DFT results

Within DFT-PBEsol, NiPt2Fe in Pmmm, No. 47 (uniaxial ε_[001] = +2.4%, ε_⊥ = 0) is found to have a density of states within about 0.2 eV of the Fermi level of 1.074 states/eV per atom, a mean Fermi velocity of 3.101 10⁵ m/s, a spin polarisation near the Fermi level of -33.85 %, a largest spin moment on one atom of 2.984 μB, an energy relative to the unstrained cell of 8.806 meV/atom and a uniaxial stress, positive in tension of 8.774 GPa.
GaB3N2P2 in Pmm2 was studied in HSE06@PBE, where its computed band gap equals 1.2 eV.
Li2SbBiO6 in R3 was studied in MACE-MPA-0 (machine-learned potential), where its volume equals 12 Å³/atom.
OsMoTa2 in Fm-3m, No. 225 (+3% biaxial (001) strain at constant perpendicular cell length) was studied in SevenNet-l3i5 (machine-learned potential), where its energy relative to the unstrained cell equals 45.72 meV/atom and its mean in-plane stress, positive in tension equals 13.91 GPa.
A-lanthana (uniaxial [0001] strain of +2%) was studied in DFT-PBE, where its volume equals 17 Å³/atom. In the lab, unstrained La2O3 (Ia-3) shows a volume of 18.62 Å³/atom (diffraction).
Within LDA (VWN), alpha-Sn in Fd-3m is found to have a density of states within about 0.2 eV of the Fermi level of 0.081 states/eV per atom.
ZrHfGe2O8 in Pmmm, No. 47 was studied in DFT-PBEsol, where its computed smallest direct gap equals 0.877 eV.
NiAs-type vanadium phosphide in P63/mmc, No. 194 was studied in PBE+D3(BJ)-ATM, where its density of states within about 0.4 eV of the Fermi level equals 0.608 states/eV per atom.
Within GLLB-SC, InCu2ScO4 in P-3m1, No. 164 (uniaxial [1-100] strain of -1%) (remark: doubtful: the k-points may have missed a band edge, or a crossing of bands) is found to have a hole mass (harmonic mean over directions) of 3.602 m_e.
CrTiCN in R3m, No. 160 was studied in DFT-PBEsol (remark: not the ground state), where its Drude plasma energy (along c) equals 4.803 eV, its resistivity times mean free path, ρλ (mean over directions) equals 8.698 10⁻¹⁶ Ω m², its resistivity times mean free path, ρλ (in the basal plane) equals 9.098 10⁻¹⁶ Ω m² and its resistivity times mean free path, ρλ (along c) equals 7.994 10⁻¹⁶ Ω m².
Within PET-OMat-S (machine-learned potential), Pt3Ni3GeSi2 in I-4m2 (+1.5% biaxial strain in the (001) plane) is found to have an energy relative to the unstrained cell of 3.090 meV/atom and a mean in-plane stress, positive in tension of 2.136 GPa.
Sr2RuPbO6 in P4/mmm was studied in MACE-MPA-0 (machine-learned potential), where its shear modulus (Hill average) equals 59.89 GPa, its Young's modulus (Hill average) equals 154.2 GPa, its elastic constant C11 equals 227.9 GPa, its elastic constant C12 equals 70.38 GPa, its elastic constant C13 equals 69.68 GPa and its elastic constant C33 equals 210.3 GPa.
Within PET-MAD-S 1.6 (machine-learned potential), niobium phosphide in I41md, No. 109 (uniaxial ε_[001] = +3%, ε_⊥ = 0) is found to have a lowest optical phonon at the zone centre (negative if imaginary) of 169.3 cm⁻¹.
PbZnSiSe4 in I-4 was studied in rev-vdW-DF2 (remark: doubtful: it includes the strain energy of another functional's geometry), where its formation energy equals -0.4 eV/atom.
Within SevenNet-0 (machine-learned potential), Li3InO2 in R-3m, No. 166 (remark: doubtful: it relaxed to a cell whose proportions differ from the given one's by over 8%; without LO-TO splitting) is found to have a highest zone-center phonon frequency of 671 cm-1.
Within DFT-PBE, Pd3CoB2 in Fmm2, No. 42 is found to have a density of 9.845 g/cm³, a mean distance to the nearest neighbour of 2.277 Å, a lattice constant a of 4.706 Å, a lattice constant b of 7.595 Å, a lattice constant c of 7.546 Å and a mean distance from the Pd site to its 15 nearest neighbours of 2.686 Å.
Within DFT-PBE, SnTiSr2O6 in I4/m, No. 87 (under an applied pressure of 6 GPa) is found to have a mean electron effective mass of 0.64 m_e.
Within DFT-PBE, Au2ZnSnO4 in P-3m1 is found to have a formation energy of -0.7 eV/atom.
AlAuK2I6 in P4/mmm, No. 123 (under an applied pressure of 4 GPa) was studied in DFT-PBE, where its lattice constant a equals 5.537 Å, its lattice constant c equals 11.24 Å, its density equals 5.127 g/cm³, its mean distance to the nearest neighbour equals 2.949 Å, its shortest distance from Al to its first shell of neighbours equals 2.657 Å and its longest distance from Al to its first shell of neighbours equals 2.768 Å.
ZnBeS2 in R3m, No. 160 (+3% (0001) biaxial strain) was studied in DFT (LDA), where its hole mass (harmonic mean over directions) equals 0.609 m_e.
Within PET-OMat-S (machine-learned potential), AlGaP2 in P3m1, No. 156 is found to have a volume of 21 Å³/atom.
Hf3Zr2Se10 in P-3m1 (+0.5% biaxial strain in the (0001) plane) was studied in MACE-MPA-0+D3(BJ) (machine-learned potential), where its volume equals 24 Å³/atom.
Within DFT-PBEsol, SiGe in I-4m2, No. 119 (-2.4% (001) biaxial strain) is found to have a computed band gap of 0.2 eV. In the lab, Si0.5Ge0.5 (alloy, amorphous) shows an optical gap of 1.45 eV (film, hydrogenated a-Si,Ge:H, about 50 at.% Ge, glow discharge, Tauc plot).
HfGa4O8 in C2/m, No. 12 was studied in DFT-PBEsol, where its volume equals 12 Å³/atom.